Computed values

At the SevenNet-l3i5+D3(BJ) (machine-learned potential) level, UO2H2 (R-3m, No. 166) shows a volume per atom of 16.0 A^3/atom.
At the DFT-PBEsol level, GaMg2SbN4 (Pmn2_1, No. 31) shows a volume per atom of 12.9 A^3/atom.
At the DFT-PBEsol level, Ga4Ag3PdSrBa (I2_12_12_1, No. 24) (ε_[001] = +1.5%, uniaxial) shows a volume per atom of 21.5 A^3/atom.
According to DFT-PBEsol, CdSc2Zr (P4/mmm) (+2.25% biaxial strain in the (001) plane) has a volume per atom of 22.2 A^3/atom.
According to DFT-r2SCAN, Pb3O4 (Pbam) has a volume per atom of 17.0 A^3/atom. In experiments on Pb3O4 (P42/mbc), the volume is 18.20 Å³/atom (293 K, diffraction).
At the DFT (LDA) level, Zn3Pd2 (P-3m1, No. 164) ((0001) biaxial strain, ε = +3%) shows a volume per atom of 15.6 A^3/atom.
At the DFT-PBEsol level, WCrN2 (R3m, No. 160) (↑↑↓ spin order) shows a volume per atom of 9.3 A^3/atom.
At the DFT-HSE06 level, Sb2Te3 (R-3c, No. 167) (ε_[1-100] = +2%, uniaxial) shows a volume per atom of 36.6 A^3/atom. Experiment gives unstrained Sb2Te3 (R-3m) a volume of 31.24 Å³/atom (diffraction).
According to DFT-r2SCAN, Ti2RuNiP2 (I-42d) has a volume per atom of 14.7 A^3/atom.
According to DFT-r2SCAN, AlPtLaGe (Cmcm, No. 63) (ε_[010] = -1%, uniaxial) has a volume per atom of 21.0 A^3/atom.
According to TPSS, GaMnNi2 (Fm-3m, No. 225) has a volume per atom of 11.8 A^3/atom.
At the HISS level, Ca4Ni4Al (C2/m) shows a volume per atom of 20.6 A^3/atom.
According to GFN1-xTB (tight binding), ordered AgCl0.5I0.25Br0.25 (I-4, No. 82) has a volume per atom of 30.7 A^3/atom.
At the GAM level, Ga7Cd (Fm-3m, No. 225) shows a volume per atom of 18.8 A^3/atom.
According to DFT-r2SCAN, Zr2Co2Hf3Si5 (Pmm2, No. 25) has a volume per atom of 18.6 A^3/atom.
At the HSE03+SOC level, W2MoCo2Si4 (P3m1) shows a volume per atom of 14.6 A^3/atom.
At the DFT-PBEsol level, FeLaCN (P4/nmm, No. 129) (under an applied pressure of 20 GPa) shows a volume per atom of 10.9 A^3/atom.
According to PET-OMat-S (machine-learned potential), Ni5IrTaTi (Pmm2, No. 25) ((010) biaxial strain, ε = -1.5%) has a volume per atom of 12.4 A^3/atom.
According to r²SCAN+rVV10, CoMoNb (Cm, No. 8) (under an applied pressure of 2.5 GPa) has a volume per atom of 14.4 A^3/atom.
According to HSE06+D3(BJ), C7H8N4S (P21) has a volume per atom of 10.1 A^3/atom. In experiments on it, the volume is 10.49 Å³/atom (296 K, diffraction).
At the PET-OMat-S (machine-learned potential) level, SnY2Te4 (Cm, No. 8) (under an applied pressure of 2 GPa) shows a volume per atom of 33.4 A^3/atom.
According to DFT-r2SCAN, Lu2Si2O7 (C2/m, No. 12) has a volume per atom of 12.6 A^3/atom. Experiment gives Lu2Si2O7 (C2/m) a volume of 12.51 Å³/atom (293 K, diffraction).
At the DFT-PBEsol level, ScSrBa2O6 (Fm-3m, No. 225) (under an applied pressure of 8 GPa) shows a volume per atom of 15.1 A^3/atom.
According to DFT-r2SCAN, ZnHg2PbSe4 (R3m, No. 160) has a volume per atom of 29.9 A^3/atom.